{"compound": "Eu₄PdZn₁₂", "space_group": "Im3̄m", "method": "PBE+U", "lattice constant a [Å]": 8.943}
{"compound": "Ni₃AgZn₄", "space_group": "Cmmm", "method": "DFT (PBEsol)", "lattice constant a [Å]": 6.101, "lattice parameter b [Å]": 11.98, "cell length c [Å]": 2.715, "calculated density [g/cm3]": 9.128, "average nearest-neighbor distance ⟨d_NN⟩ [Å]": 2.510}
{"compound": "3R-MoS2", "space_group": "R3m", "system": "-0.75% biaxial strain in the (0001) plane", "experiment": "unstrained MoS2 (3R, R3m): density 5.0098 g/cm³ (single crystal); unstrained MoS2 (rhombohedral, R3m): a = 3.16, c = 18.45 Å", "method": "PBE+D3(BJ)", "lattice constant a [Å]": 3.128, "cell length c [Å]": 18.03, "calculated density [g/cm3]": 5.218, "average nearest-neighbor distance ⟨d_NN⟩ [Å]": 2.394, "shortest Mo nearest-neighbour distance [Å]": 2.393, "longest Mo bond length in the first coordination shell [Å]": 2.394}
{"compound": "MoPb₂", "space_group": "P6₄22", "system": "-1.5% uniaxial deformation along [11̄00]", "method": "DFT (PBEsol)", "lattice constant a [Å]": 5.379, "cell length c [Å]": 7.577, "calculated density [g/cm3]": 13.26, "average nearest-neighbor distance ⟨d_NN⟩ [Å]": 2.956, "shortest Pb nearest-neighbour distance [Å]": 2.954, "longest Pb bond length in the first coordination shell [Å]": 3.783}
{"compound": "NbAl₅", "space_group": "P6₃22", "method": "DFT (PBE)", "lattice constant a [Å]": 5.007, "cell length c [Å]": 9.050, "calculated density [g/cm3]": 3.850, "average nearest-neighbor distance ⟨d_NN⟩ [Å]": 2.810}
{"compound": "HfSnS₄", "space_group": "Pmn2₁", "system": "P = 20 GPa", "method": "DFT (PBE)", "lattice constant a [Å]": 3.482, "lattice parameter b [Å]": 11.88, "cell length c [Å]": 5.389, "calculated density [g/cm3]": 6.338, "average nearest-neighbor distance ⟨d_NN⟩ [Å]": 2.426, "⟨d⟩ from the S site to its 3 NNs [Å]": 2.447}
{"compound": "KNi₂Se₂", "space_group": "I4/mmm", "system": "+1.6% isotropic strain within the (001) plane", "experiment": "unstrained KNi2Se2 (I4/mmm): a = 3.904, c = 13.443 Å (diffraction)", "method": "DFT (PBEsol)", "lattice constant a [Å]": 3.938, "cell length c [Å]": 12.52, "calculated density [g/cm3]": 5.379, "average nearest-neighbor distance ⟨d_NN⟩ [Å]": 2.549, "shortest Se nearest-neighbour distance [Å]": 2.351, "longest Se bond length in the first coordination shell [Å]": 2.351}
{"compound": "PtPdTeSe₃", "space_group": "Pc", "system": "+2% isotropic strain within the (001) plane", "method": "rev-vdW-DF2", "lattice constant a [Å]": 7.639, "lattice parameter b [Å]": 6.083, "cell length c [Å]": 6.051, "calculated density [g/cm3]": 7.866, "average nearest-neighbor distance ⟨d_NN⟩ [Å]": 2.490, "shortest Te nearest-neighbour distance [Å]": 2.587}